Compound, Symmetry, Method, Average volume per atom [Å3/atom], expt.
cubic LaAlO3, Pm-3m, DFT-LDA, 10.5, volume 11.11 Å³/atom (diffraction)
Lu3GaO6, R3, DFT (PBE), 12.7, -